Computed values

r2SCAN+rVV10 gives RbAgO(101) grown on Ta2O5(100) a work of separation of 0.298 J/m², a shortest distance across of 2.82 Å and an interface dipole of -1.78 eV.

r2SCAN+rVV10 with HSE06 band edges gives a ZrIr3(100) contact to Sr3Ti2O7(001) (remark: this method failed a lab check: a barrier's change between two metals on one substrate) an electron barrier of 0.155 eV and a hole barrier of 3.30 eV.

DFT-r2SCAN gives LiTa3O8 (C2/c) a volume of 11.5 Å³/atom. In experiments on it, the volume is 11.41 Å³/atom (diffraction).

r2SCAN+rVV10 gives CdSnAs2(110) grown on AlInAs2(100) [zincblende (110)] a work of separation of 1.58 J/m², a shortest distance across of 2.43 Å and an interface dipole of -0.137 eV.

r2SCAN+rVV10 predicts that Na(100) grown on KCl(100) (remark: this method failed a lab check: work of separation) has a work of separation of 0.155 J/m².

r2SCAN+rVV10 gives NaCl(100) grown on orthorhombic SrZrO3(001), lattice match 3 a work of separation of 0.526 J/m², a shortest distance across of 2.24 Å and an interface dipole of -1.21 eV.

r2SCAN+rVV10 predicts that Cr(110) deposited on LiNbO3(11−20) (remark: this method failed a lab check: a work of adhesion's change between two substrates) has a work of separation of 1.99 J/m², a work of adhesion (at most twice the metal's surface energy) of 1.99 J/m² and a contact angle of 111 degrees.

r2SCAN+rVV10 gives SrAgP(10-14) grown on SrBi2O4(100) a work of separation of 0.464 J/m², a shortest distance across of 2.59 Å and an interface dipole of 0.580 eV.

r2SCAN+rVV10 gives Ru(0001) grown on Sb2Te2Se(0001) (remark: this method failed a lab check: work of separation) a work of separation of 1.69 J/m².

DFT-r2SCAN gives a W/AlGaSb2(001) stack an interface energy of 1.66 J/m².

r2SCAN+rVV10 with HSE06 band edges gives a Cu2HgSiSe4(110)/HoN(100) stack (remark: 4f levels left out) a valence offset (film less substrate) of -0.393 eV and a conduction offset (film less substrate) of -0.182 eV.

r2SCAN+rVV10 with HSE06 band edges predicts that single-layer MoS2 in contact with AuIn2(111) (remark: this method failed a lab check: a barrier's change between two contacts, against spectra) has an electron barrier of 0.412 eV and a hole barrier of 1.67 eV.

r2SCAN+rVV10 with HSE06 band edges predicts that a TiO2(100) [P42/mnm]/trigonal SiO2(01-11) stack has a valence offset (film less substrate) of 1.14 eV and a conduction offset (film less substrate) of -3.35 eV.

r2SCAN+rVV10 gives Sb(0001) deposited on LiGaO2(010) (remark: this method failed a lab check: a work of adhesion's change between two substrates) a work of separation of 0.440 J/m² and a work of adhesion (at most twice the metal's surface energy) of 0.436 J/m².

r2SCAN+rVV10 gives YGe3(010) grown on GaAs(100), lattice match 2 a shortest distance across of 2.55 Å and an interface dipole of -1.55 eV.

r2SCAN+rVV10 gives SrCN2(01-12) grown on AgInTe2(001) a work of separation of 0.188 J/m², a shortest distance across of 2.78 Å and an interface dipole of -0.498 eV.

HSE06+SOC predicts that Ga0.1875Al0.8125N/Ga0.5Al0.5N on AlN(10−10) (remark: this method failed a lab check: barrier for holes) has a hole barrier from the first layer into the second of -0.280 eV.

r2SCAN+rVV10 predicts that Cu3Al(100) grown on Mo5Si3(110) has a work of separation of 3.53 J/m², a shortest distance across of 2.37 Å and a contact potential of 0.418 eV.

r2SCAN+rVV10 gives Ta(110) grown on Bi4Si3O12(110) (remark: this method failed a lab check: work of separation) a work of separation of 2.92 J/m².

DFT-r2SCAN gives TiTl/a-ZrO2 (remark: a learned potential made the glass; this method failed a lab check: effective work function on HfO₂) an effective work function of 3.81 eV.

r2SCAN+rVV10 gives PrHg(111) grown on PbO(100) (remark: this method failed a lab check: work of separation) a work of separation of 0.774 J/m².

r2SCAN+rVV10 with HSE06 band edges predicts that a MgO(100)/SnSe(010) [Cmcm] stack, lattice match 2 has a valence offset (film less substrate) of -2.10 eV and a conduction offset (film less substrate) of 4.10 eV.

r2SCAN+rVV10 with HSE06 band edges predicts that an Al4C3(0001)/hexagonal GaN(0001)B stack, lattice match 3 has a valence offset (film less substrate) of 1.34 eV and a conduction offset (film less substrate) of 0.285 eV.

r2SCAN+rVV10 gives Pb(111) deposited on Mo2C(101) a work of separation of 2.09 J/m², a work of adhesion (at most twice the metal's surface energy) of 0.931 J/m², a contact angle of 0 degrees and a spacing of 2.00 Å.

r2SCAN+rVV10 gives Na2Se(110) grown on CeO2(110) a work of separation of 0.654 J/m², a shortest distance across of 2.22 Å and an interface dipole of 1.00 eV.

DFT-r2SCAN gives GaSbO4 (I41md) a volume of 10.8 Å³/atom.

HSE06+SOC predicts that GaN/In0.0625Al0.25Ga0.6875N on GaN(10−10) has an electron barrier from the first layer into the second of 0.0947 eV, a calculated first layer's gap of 3.22 eV and a calculated second layer's gap of 3.46 eV.

r2SCAN+rVV10 with HSE06 band edges gives a trigonal Si3N4(10-10)/Si3Ge(112) [diamond structure (110)] stack a valence offset (film less substrate) of -1.71 eV and a conduction offset (film less substrate) of 3.61 eV.

r2SCAN+rVV10 predicts that YCuO2(11-20) grown on BaSnO3(100) has a work of separation of 1.76 J/m², a shortest distance across of 2.08 Å and an interface dipole of -0.225 eV.

r2SCAN+rVV10 gives Cr2AlC(0001) grown on Mg3Nb6O11(11-20) a shortest distance across of 1.92 Å and an interface dipole of 1.30 eV.

r2SCAN+rVV10 with HSE06 band edges predicts that a Ba3As2O8(01-12)/Bi2Al4O9(100) stack, lattice match 2 has a valence offset (film less substrate) of -1.27 eV and a conduction offset (film less substrate) of 1.14 eV.

r2SCAN+rVV10 predicts that Ti2AlN(0001) grown on 6H SiC(10-10) has a shortest distance across of 2.19 Å and an interface dipole of -0.320 eV.